DFT results

| crystal | symmetry | system | theory | result | experiment |
|---|---|---|---|---|---|
| Ba2VN3 | #64 | - | DFT (r2SCAN) | calculated maximum bandgap in the neighbourhood of the Fermi energy 1.782 eV; calculated highest occupied to lowest unoccupied eigenvalue gap 1.782 eV | - |
| TaN | #109 | - | DFT (PBEsol) | volume 10.6 Å³/atom | TaN (P6/mmm): volume 11.31 Å³/atom (diffraction) |
| K2Na3AuO4 | #12 | - | DD-r2SCANH | calculated maximum bandgap in the neighbourhood of the Fermi energy 4.790 eV; calculated highest occupied to lowest unoccupied eigenvalue gap 4.790 eV | - |
| BaPt2As2 | I4/mmm | neutral Pt-on-As antisite (6-fold site), 30-atom cell | DFT (r2SCAN) | average outward movement of the atoms coordinating the defect site 0.048 angstrom; max. displacement of host atoms 0.294 angstrom | - |